C2HAg2ClN2S2 (P21/c) was studied in r²SCAN+rVV10 shifted to the HSE06 gap, where its refractive index at 589 nm (at 3° from a) equals 2.02, its refractive index at 589 nm (along b) equals 2.23 and its refractive index at 589 nm (nearly perpendicular to the ab plane) equals 2.32.

Within r²SCAN+U shifted to the HSE06 gap, Li2CrAsO7C (P21/m) is found to have a refractive index at 589 nm (along b) of 1.67, a refractive index at 589 nm (nearly perpendicular to the bc plane) of 1.72 and a refractive index at 589 nm (at 5° from c) of 1.79.

PbSrSiS4 (P21/m) was studied in r²SCAN+rVV10 shifted to the HSE06 gap, where its refractive index at 589 nm (along b) equals 2.53, its refractive index at 589 nm (at 37° from c) equals 2.59 and its refractive index at 589 nm (at 18° from a) equals 2.62.

Within r²SCAN shifted to the HSE06 gap + SOC, Bi2LaCs3Se6 (C2/m) is found to have a refractive index at 589 nm (perpendicular to the ab plane) of 3.08, a refractive index at 589 nm (along b) of 3.63 and a refractive index at 589 nm (along a) of 3.64.

Within r²SCAN shifted to the HSE06 gap, PbClF (Pnma) is found to have a refractive index at 589 nm (along a) of 2.10, a refractive index at 589 nm (along b) of 2.11 and a refractive index at 589 nm (along c) of 2.08. In the lab, PbClF (P4/nmm) shows a refractive index of 2.145 (at 589 nm, in the basal plane). In the lab, PbClF (matlockite, P4/nmm) shows a refractive index of 2.006 (single crystal, at 589.3 nm, along c, prism method).

Ga2MgSe2S2 (R-3m) was studied in r²SCAN+rVV10 shifted to the HSE06 gap, where its refractive index at 589 nm (across c) equals 2.54 and its refractive index at 589 nm (along c) equals 2.56.

AuAgF4 (C2/c) was studied in r²SCAN+rVV10 shifted to the HSE06 gap, where its refractive index at 589 nm (at 31° from c) equals 1.79, its refractive index at 589 nm (along b) equals 1.88 and its refractive index at 589 nm (at 37° from a) equals 2.05.

Tl2Y2PaS6 (C2/m) was studied in r²SCAN+rVV10 shifted to the HSE06 gap, where its refractive index at 589 nm (perpendicular to the ab plane) equals 2.46, its refractive index at 589 nm (along a) equals 2.82 and its refractive index at 589 nm (along b) equals 2.85.

Within r²SCAN+rVV10 shifted to the HSE06 gap, NaTlIBr (R3m) is found to have a refractive index at 589 nm (across c) of 2.14 and a refractive index at 589 nm (along c) of 2.26.

Cu2CeNa2Se4 (C2/m) was studied in r²SCAN shifted to the HSE06 gap, where its refractive index at 589 nm (nearly perpendicular to the ab plane) equals 2.80, its refractive index at 589 nm (along b) equals 3.07 and its refractive index at 589 nm (at 6° from a) equals 3.95.

AuLaOS (P21) was studied in r²SCAN shifted to the HSE06 gap, where its refractive index at 589 nm (along b) equals 2.32, its refractive index at 589 nm (along a) equals 2.33 and its refractive index at 589 nm (perpendicular to the ab plane) equals 2.43.

RbTlNbBr6 (C2/c) was studied in r²SCAN+rVV10 shifted to the HSE06 gap, where its refractive index at 589 nm (at 30° from a) equals 1.89, its refractive index at 589 nm (at 29° from c) equals 1.96 and its refractive index at 589 nm (along b) equals 2.02.

Na2ReF6 (P42/mnm) was studied in r²SCAN shifted to the HSE06 gap, where its refractive index at 589 nm (across c) equals 1.47 and its refractive index at 589 nm (along c) equals 1.49.

Within r²SCAN+rVV10 shifted to the HSE06 gap, ordered CdTe0.2S0.8 (R3m) is found to have a refractive index at 589 nm (across c) of 2.61 and a refractive index at 589 nm (along c) of 2.68.

Within r²SCAN+U+rVV10 shifted to the HSE06 gap, Cr2Cs3Cl9 (P63/mmc) is found to have a refractive index at 589 nm (across c) of 1.82 and a refractive index at 589 nm (along c) of 1.84.

HfK2Ge2O7 (C2/c) was studied in r²SCAN shifted to the HSE06 gap, where its refractive index at 589 nm (perpendicular to the ab plane) equals 1.73, its refractive index at 589 nm (along a) equals 1.77 and its refractive index at 589 nm (along b) equals 1.78.

ordered K0.5Li0.5AgI2 (I222) was studied in r²SCAN+rVV10 shifted to the HSE06 gap, where its refractive index at 589 nm (along a) equals 2.24, its refractive index at 589 nm (along b) equals 2.18 and its refractive index at 589 nm (along c) equals 2.04.

CaCF (C2/m) was studied in r²SCAN shifted to the HSE06 gap, where its refractive index at 589 nm (at 45° from a) equals 1.67, its refractive index at 589 nm (along b) equals 1.68 and its refractive index at 589 nm (at 39° from c) equals 1.88.

Within r²SCAN+rVV10 shifted to the HSE06 gap, NpCs2Br5Cl (I4mm) is found to have a refractive index at 589 nm (across c) of 1.85 and a refractive index at 589 nm (along c) of 1.83.

TiPbO3 (Cc) was studied in r²SCAN shifted to the HSE06 gap, where its refractive index at 589 nm (at 9° from a) equals 2.32, its refractive index at 589 nm (along b) equals 2.46 and its refractive index at 589 nm (nearly perpendicular to the ab plane) equals 2.48. Experimentally, TiPbO3 (P4mm) has a refractive index of 2.5637 (at 1152 nm, in the basal plane, 298 K).

Within r²SCAN shifted to the HSE06 gap + SOC, FrAl2F7 (P2/m) is found to have a refractive index at 589 nm (at 45° from a) of 1.42, a refractive index at 589 nm (at 30° from c) of 1.43 and a refractive index at 589 nm (along b) of 1.45.

Within r²SCAN shifted to the HSE06 gap, Cu4FeGe2S7 (C2) is found to have a refractive index at 589 nm (at 33° from a) of 3.70, a refractive index at 589 nm (at 20° from b) of 3.92 and a refractive index at 589 nm (at 46° from c) of 4.01.

Within r²SCAN shifted to the HSE06 gap, ZnNaHSe (R-3m) is found to have a refractive index at 589 nm (across c) of 2.29 and a refractive index at 589 nm (along c) of 2.10.

AgCuNa4As2 (C2/m) was studied in r²SCAN shifted to the HSE06 gap, where its refractive index at 589 nm (perpendicular to the ab plane) equals 2.84, its refractive index at 589 nm (along b) equals 3.01 and its refractive index at 589 nm (along a) equals 4.04.

Within r²SCAN+rVV10 shifted to the HSE06 gap, paralaurionite (PbOHCl) is found to have a refractive index at 589 nm (nearly perpendicular to the ab plane) of 2.08, a refractive index at 589 nm (along b) of 2.15 and a refractive index at 589 nm (at 3° from a) of 2.25.

Within r²SCAN shifted to the HSE06 gap, ScZn2SbO6 (R3) is found to have a refractive index at 589 nm (across c) of 2.01 and a refractive index at 589 nm (along c) of 1.98.

SnPbK2Cl6 (R3) was studied in r²SCAN+rVV10 shifted to the HSE06 gap, where its refractive index at 589 nm (across c) equals 1.98 and its refractive index at 589 nm (along c) equals 1.93.

PbSiH2F8 (C2/m) was studied in r²SCAN+rVV10 shifted to the HSE06 gap, where its refractive index at 589 nm (along b) equals 1.51, its refractive index at 589 nm (nearly perpendicular to the bc plane) equals 1.51 and its refractive index at 589 nm (at 5° from c) equals 1.58.

Within r²SCAN+rVV10 shifted to the HSE06 gap, OsO4 (C2/c) is found to have a refractive index at 589 nm (perpendicular to the bc plane) of 2.19, a refractive index at 589 nm (along b) of 2.20 and a refractive index at 589 nm (along c) of 2.20.

Within r²SCAN+rVV10 shifted to the HSE06 gap, C2S7Cl6 (P-1) is found to have a refractive index at 589 nm (at 48° from c) of 1.91, a refractive index at 589 nm (at 25° from a) of 1.92 and a refractive index at 589 nm (at 37° from b) of 2.23.

Within r²SCAN shifted to the HSE06 gap, NaScH2P2O8 (Cc) is found to have a refractive index at 589 nm (at 9° from c) of 1.58, a refractive index at 589 nm (along b) of 1.60 and a refractive index at 589 nm (nearly perpendicular to the bc plane) of 1.60.

Rb3Cd2SbO6 (C2/m) was studied in r²SCAN shifted to the HSE06 gap, where its refractive index at 589 nm (perpendicular to the ab plane) equals 1.88, its refractive index at 589 nm (along b) equals 1.95 and its refractive index at 589 nm (along a) equals 1.95.